DFT results

- MgZn5Se6 (space group P3m1): r2SCAN volume 23.3 Å³/atom
- GeSb2Te4 (space group R3m, No. 160), +2% (0001) biaxial strain: r2SCAN+rVV10 volume 32.2 Å³/atom
- Zr2N2O (space group C2/m, No. 12): BEEF-vdW volume 15.1 Å³/atom
- Zn2Ga2Sn2BiSb5 (space group C2, No. 5): HSE06 volume 31.4 Å³/atom
- B4AlSb3As2 (space group Imm2, No. 44), +0.75% strain applied along the [001] axis: r2SCAN volume 18.2 Å³/atom
- WAs2 (space group C2/m, No. 12), +1.2% (010) biaxial strain: HSE06 volume 17.0 Å³/atom
- Sc2Se3 (space group Pnma, No. 62), +4.5% (001) biaxial strain: r2SCAN+rVV10 volume 22.0 Å³/atom
- InAlB2As4 (space group Pmm2): AM05 volume 19.4 Å³/atom
- BaSrHf2O6 (space group R3, No. 146), 5 GPa: optB88-vdW volume 14.9 Å³/atom
- Fr4AuBr3 (space group Cmmm, No. 65): PBEsol volume 48.6 Å³/atom
- Ba2CaB2O6 (space group R-3m, No. 166): r2SCAN volume 13.8 Å³/atom; vs observed: Ba2CaB2O6 (C2/m): volume 13.76 Å³/atom (diffraction)
- InGa2P2As (space group I-4m2, No. 119), +2.4% (001) biaxial strain: r2SCAN volume 23.4 Å³/atom
- Nb2Ta2GeSi (space group P4mm, No. 99): PBEsol volume 16.6 Å³/atom
- AlSiS (space group R-3m, No. 166), +1.5% (0001) biaxial strain: LDA volume 21.3 Å³/atom
- Zr2GeTiO8 (space group I-4, No. 82): r2SCAN volume 10.6 Å³/atom
- ordered Si0.5Sn0.5 (space group Pmma, No. 51), 2 GPa: MACE-MPA-0 (machine-learned potential) volume 26.4 Å³/atom